Simulation summary

[HSE06] w-Ga0.75Sc0.25N:Lu with Lu at 12.5% of cation sites, stress-free, one quasi-random Ga30Sc12Lu6N48 cell (remark: not checked against measurements): unit-cell edge length a = 3.353 Å, c-axis lattice constant = 5.198 Å
[PBEsol] rutile TiO2 with 2 Ti replaced by Ga and 1 oxygen vacancy in a supercell of 24 formula units, lowest arrangement found, stress-free, space group Amm2, the ideal rutile cell's axes a ≤ b (remark: not checked against measurements; its symmetry isn't settled): unit-cell edge length a = 4.593 Å, b-axis length = 4.593 Å, c lattice parameter = 2.945 Å, formula-unit volume = 31.06 Å³, largest departure of a unit-cell angle from 90° = 0.7 deg
[HSE06] polar orthorhombic (Pca21) ZrO2 with N on 3.12% of the anion sites and H on 3.12% of the anion sites, stress-free, Zr32O60N2H2 cell (remark: not checked against measurements): unit-cell edge length a = 5.261 Å, b-axis lattice constant = 5.058 Å, c-axis lattice constant = 5.096 Å
[LDA] zb-AlN:Zn,V with Zn on 16.7% and V on 8.33% of cation sites, stress-free, one quasi-random Al36Zn8V4N48 cell (remark: not checked against measurements): unit-cell edge length a = 4.378 Å
[r²SCAN] Zr3Te (space group I-4): lattice parameter along the a axis = 11.395 Å, c lattice constant = 5.663 Å
[LDA] zinc blende Al0.67Sc0.33N doped with 4.17% Lu on the cation sites, stress-free, one quasi-random Al30Sc16Lu2N48 cell (remark: not checked against measurements): unit-cell edge length a = 4.524 Å
[LDA] rutile TiO2 with 1 Hf for Ti in 8 formula units, (110) film at 0% biaxial strain, space group C2/m, the ideal rutile cell's axes a ≤ b (remark: not checked against measurements; for one orientation of the dopants): unit-cell edge length a = 4.587 Å, b-axis length = 4.587 Å, c lattice parameter = 2.955 Å, formula-unit volume = 31.09 Å³, largest departure of a unit-cell angle from 90° = 0.4 deg
[PBEsol] 4-formula-unit SrTiO3 perovskite supercell with 1 Ce substituted for Ti, stress-free, space group P1, pseudocubic axes a ≤ b ≤ c (remark: not checked against measurements): unit-cell edge length a = 3.970 Å, b-axis length = 3.970 Å, c lattice parameter = 4.094 Å, formula-unit volume = 64.52 Å³, mean bridging-anion bond angle between neighbouring octahedra = 160.0 deg, largest departure of a unit-cell angle from 90° = 0.2 deg
[LDA] anatase TiO2 with 1 Ba for Ti and 2 interstitial H in 8 formula units, lowest arrangement found, stress-free, space group P1, the ideal anatase cell's axes a ≤ b (remark: not checked against measurements): unit-cell edge length a = 3.760 Å, b-axis length = 3.764 Å, c lattice parameter = 10.600 Å, formula-unit volume = 37.47 Å³, largest departure of a unit-cell angle from 90° = 2.4 deg
[r²SCAN] zinc blende Zn0.67Mg0.33O with uncompensated vacancies on 6.25% of the O sites, stress-free, one quasi-random Zn32Mg16O45 cell (remark: not checked against measurements): unit-cell edge length a = 4.512 Å
[PBEsol] calcium-doped Hf0.5Zr0.5O2 in the polar Pca2_1 phase, Ca on 3.12% of cation sites with compensating V_O on 1.56% of O sites, (111) film at -2% biaxial strain, one quasi-random Zr16Hf15CaO63 cell (remark: not checked against measurements): unit-cell edge length a = 5.198 Å, b-axis lattice constant = 5.010 Å, c-axis lattice constant = 5.048 Å
[PBEsol] rutile TiO2 with 1 Sn for Ti in 8 formula units, (101) film clamped to the lattice of RuO2, space group P1, the ideal rutile cell's axes (remark: not checked against measurements; for one orientation of the dopants): unit-cell edge length a = 4.625 Å, b-axis length = 4.466 Å, c lattice parameter = 2.991 Å, formula-unit volume = 30.88 Å³, largest departure of a unit-cell angle from 90° = 1.7 deg
[HSE06] Gd- and Ta-codoped o-ZrO2 (Pca2₁), Gd at 6.25% and Ta at 6.25% of the cation sublattice, stress-free, one quasi-random Zr28Gd2Ta2O64 cell (remark: not checked against measurements): unit-cell edge length a = 5.279 Å, b-axis lattice constant = 5.073 Å, c-axis lattice constant = 5.098 Å
[PBEsol] orthorhombic ScGe2 (space group Cmcm): lattice parameter along the a axis = 3.8584 Å, cell length b = 14.6403 Å, c lattice constant = 3.7769 Å
[r²SCAN] wurtzite AlN with Y on 33.3% of the cation sites, (0001) film at +2% biaxial strain, one quasi-random Al32Y16N48 cell (remark: not checked against measurements): unit-cell edge length a = 3.417 Å, c-axis lattice constant = 5.074 Å
[PBEsol] rock salt-type AlN:Ca,Ti (16.7% Ca, 16.7% Ti, relative to all cations), stress-free, one quasi-random Al32Ca8Ti8N48 cell (remark: not checked against measurements): unit-cell edge length a = 4.231 Å
[PBEsol] periodic stack of TiO2 and SiO2 (001) layers sharing one rutile lattice, 5 and 1 cation planes in turn, stress-free, space group C2/m, the ideal rutile cell's axes a ≤ b (remark: not checked against measurements): unit-cell edge length a = 4.530 Å, b-axis length = 4.530 Å, c lattice parameter = 2.906 Å, formula-unit volume = 29.81 Å³, largest departure of a unit-cell angle from 90° = 0.2 deg
[PBEsol] perovskite SrZrO3 with 6 Ca for Sr in 8 formula units, one quasi-random cell, stress-free, space group P21/m, pseudocubic axes a ≤ b ≤ c (remark: not checked against measurements): unit-cell edge length a = 4.011 Å, b-axis length = 4.017 Å, c lattice parameter = 4.025 Å, formula-unit volume = 64.83 Å³, mean bridging-anion bond angle between neighbouring octahedra = 147.2 deg, largest departure of a unit-cell angle from 90° = 1.6 deg
[LDA] wurtzite GaN with Li on 2.08% of the cation sites and Si on 4.17% of the cation sites, stress-free, one quasi-random Ga45Si2LiN48 cell (remark: not checked against measurements): unit-cell edge length a = 3.144 Å, c-axis lattice constant = 5.123 Å
[r²SCAN] trigonal Li7Pb2 (space group P-3m1): lattice parameter along the a axis = 4.730 Å, c lattice constant = 8.587 Å [experimental value: a = 4.751, c = 8.589 Å (diffraction)]
[PBEsol] scandium-doped HfO2 in the polar Pca2_1 phase, Sc on 6.25% of cation sites with compensating V_O on 1.56% of O sites, (111) film at -2% biaxial strain, one quasi-random Hf30Sc2O63 cell (remark: not checked against measurements): unit-cell edge length a = 5.173 Å, b-axis lattice constant = 4.978 Å, c-axis lattice constant = 5.031 Å
[PBEsol] wurtzite Al0.67Sc0.33N with substitutional Be (8.33% of cations) and substitutional O (8.33% of anions), stress-free, one quasi-random Al28Sc16Be4N44O4 cell (remark: not checked against measurements): unit-cell edge length a = 3.262 Å, c-axis lattice constant = 4.922 Å
[LDA] layered hexagonal (held flat) GaN with B on 8.33% of the cation sites, clamped to the wurtzite phase's (0001) plane at +3% biaxial strain, one quasi-random Ga44B4N48 cell (remark: not checked against measurements): unit-cell edge length a = 3.194 Å, c-axis lattice constant = 4.869 Å
[PBEsol] anatase TiO2 with 1 B for Ti and 1 Ta for Ti in 8 formula units, lowest arrangement found, stress-free, space group P1, the ideal anatase cell's axes a ≤ b (remark: not checked against measurements): unit-cell edge length a = 3.790 Å, b-axis length = 3.797 Å, c lattice parameter = 9.535 Å, formula-unit volume = 34.29 Å³, largest departure of a unit-cell angle from 90° = 1.7 deg